DFT results

When M-Nb2O5 (space group I4/mmm) is calculated with r2SCAN+SOC, the average volume per atom is 14.2 A^3/atom. Measurements on Nb2O5 (I4/mmm) find a volume of 14.29 Å³/atom (diffraction). We ran PET-MAD-S 1.6 (machine-learned potential) on tetragonal Fr2NiH4 (francium nickel hydride) (space group #139) and found that its average volume per atom is 25.4 A^3/atom. We ran HSE on cubic Ca-Li compound CaLi (space group #221) and found that its average volume per atom is 32.4 A^3/atom. We ran GGA-PBEsol on orthorhombic Ag-Pd compound Ag5Pd3 (space group #38) and found that its average volume per atom is 15.8 A^3/atom. We ran r2SCAN+D3(BJ) on tetragonal CS2 (space group #136) and found that its average volume per atom is 26.9 A^3/atom. We ran r²SCAN on tetragonal Mg-In compound MgIn2 (space group #139) and found that its average volume per atom is 23.8 A^3/atom. We ran GGA-PBEsol on orthorhombic Ni5Si (nickel silicide) (space group #65) (treated as non-magnetic) and found that its average volume per atom is 10.3 A^3/atom. When tetragonal KNaMnH6 (potassium sodium manganese hydride) (space group #129) is calculated with PET-OMat-S (machine-learned potential), the average volume per atom is 13.1 A^3/atom. We ran r2SCAN+rVV10 on monoclinic Mo3VSe4Te4 (space group #6) and found that its average volume per atom is 23.3 A^3/atom. When trigonal PtSn2Nb2S10 (platinum tin niobium sulfide) (space group #164) (P = 2 GPa) is calculated with r2SCAN+D3(BJ), the average volume per atom is 19.8 A^3/atom. When monoclinic HfSn3O8 (hafnium tin oxide) (space group #3) (P = 12 GPa) is calculated with GGA-PBEsol, the average volume per atom is 11.2 A^3/atom. We ran SG4 on FeRu3Al12 (space group Amm2) (-0.75% biaxial strain in the (001) plane) and found that its average volume per atom is 16.4 A^3/atom. When InGaV2O8 (space group P-1) is calculated with PET-OMAD-S (machine-learned potential), the average volume per atom is 10.4 A^3/atom. We ran GGA-PBEsol on monoclinic Ag-Pd-Sn compound Ag2PdSn (space group #11) and found that its average volume per atom is 17.2 A^3/atom. When monoclinic TiZrO4 (titanium zirconium oxide) (space group #12) (under uniaxial strain of -1.5% in the [001] direction) is calculated with PET-OMat-S (machine-learned potential), the average volume per atom is 13.6 A^3/atom. We ran GGA-PBEsol on tetragonal Ni-Cu-Zn compound NiCu6Zn (space group #123) (biaxially strained by +1.5% in the (001) plane) and found that its average volume per atom is 11.5 A^3/atom.